First-principles data

Calculations on Au₃CuSn₃ (space group R3̄, No. 148) with GGA-PBEsol yield a volume of 21.4 Å³ per atom.

With PET-OMat-S (machine-learned potential), we obtain for V₂RhC (space group P6₃/mmc, No. 194) a volume of 11.6 Å³ per atom.

Calculations on InAuAs2 (space group C2/m) with MACE-MPA-0 (machine-learned potential) yield a volume of 23.3 Å³ per atom.

Calculations on Sn₂Ge₂SSe₃ (space group Cm, No. 8) with SevenNet-l3i5 (machine-learned potential) yield a volume of 25.5 Å³ per atom.

With EAM (force field), we obtain for Co₄CuAg₅Al₄ (space group P1̄, No. 2) a volume of 15.0 Å³ per atom.

Calculations on 1T-PtS₂ with GFN1-xTB (tight binding) yield a volume of 16.1 Å³ per atom. When it is measured, the volume is 18.26 Å³/atom (diffraction).

Calculations on Sc6Zn2CS (space group C2/m) with r²SCAN yield a volume of 19.0 Å³ per atom.

With r²SCAN, we obtain for YPt2Cu (space group I4/mmm) a volume of 16.9 Å³ per atom.

With GGA-PBEsol, we obtain for In₂GaSb₃ (space group Imm2, No. 44) a volume of 32.5 Å³ per atom.

Calculations on ordered BaSi₁.₅Ge₀.₅ (space group Imm2, No. 44) with GGA-PBEsol yield a volume of 25.4 Å³ per atom.

With GFN1-xTB (tight binding), we obtain for InAl3AsP3 (space group Pmm2) a volume of 22.6 Å³ per atom.

Calculations on TiCuAl₃ (space group P3m1, No. 156) with r²SCAN yield a volume of 16.4 Å³ per atom.

With r2SCAN+rVV10, we obtain for Zr₂Pt₂Te₃Se₅ (space group Pm, No. 6) a volume of 25.6 Å³ per atom.

With MACE-MPA-0 (machine-learned potential), we obtain for BaRhPd2Ga4 (space group R-3m) a volume of 19.9 Å³ per atom.

Calculations on Sc2PSb (space group P4/mmm) with r2SCAN+SOC yield a volume of 22.2 Å³ per atom.

With HSE06, we obtain for Sr₄MgIn₃ (space group R3̄m, No. 166) a volume of 34.3 Å³ per atom.

Calculations on Ba₄Sr₄Si₃Ge (space group P4̄3m, No. 215) with PET-MAD-S 1.6 (machine-learned potential) yield a volume of 39.7 Å³ per atom.

With MACE-MPA-0 (machine-learned potential), we obtain for MgCd₃TeSe₃ (space group P1, No. 1) a volume of 31.2 Å³ per atom.

With MACE-MPA-0 (machine-learned potential), we obtain for Ba2SrTiAl2O9 (space group P-3m1) a volume of 12.2 Å³ per atom.

Calculations on FeSb₂ (space group Pnnm, No. 58) with GGA-PBEsol yield a volume of 19.3 Å³ per atom. When it is measured, the volume is 20.32 Å³/atom (diffraction).

Calculations on RbHg₂AlTe₄ (space group I222, No. 23) with GGA-PBEsol yield a volume of 35.8 Å³ per atom.

Calculations on Cd₂Ta₂O₇ (space group C2/m, No. 12) with GGA-PBEsol yield a volume of 15.4 Å³ per atom. As measured, Cd2Ta2O7 (Fd-3m) has a volume of 12.71 Å³/atom (diffraction).

With GGA-PBEsol, we obtain for MgLa2FeSe3S3 (space group R3) a volume of 21.1 Å³ per atom.

With rigid-ion Morse (force field), we obtain for ordered Sn₀.₅Ge₀.₅O₂ (space group I4₁md, No. 109) a volume of 10.7 Å³ per atom.

With MACE-MPA-0 (machine-learned potential), we obtain for HfZrMn₃Ge₄ (space group Fmm2, No. 42) a volume of 15.6 Å³ per atom.

With HSE06+D3, we obtain for Sr₂CaI₆ (space group C2/m, No. 12) a volume of 45.9 Å³ per atom.

With GGA-PBEsol, we obtain for Co₄Pt₅Zn (space group P4/mmm, No. 123) a volume of 13.2 Å³ per atom.

Calculations on HgAl₄Sb₄Te (space group Cm, No. 8) with GGA-PBEsol yield a volume of 30.2 Å³ per atom.

With SevenNet-0+D3(BJ) (machine-learned potential), we obtain for ordered Zn₀.₅Hg₀.₅Se (space group Cm, No. 8) a volume of 26.0 Å³ per atom.

Calculations on NbCo (space group Pnma, No. 62) with r²SCAN yield a volume of 14.2 Å³ per atom.

Calculations on Al₄N₂PSb (space group Cm, No. 8) with GGA-PBEsol (remark: doubtful: the cells may differ in a second way, such as a distortion that only some of them made, so their differences needn't come from the stated change) yield a volume of 15.9 Å³ per atom.

With SCAN+rVV10, we obtain for CsRbMgCrH6 (space group P3m1) a volume of 16.3 Å³ per atom.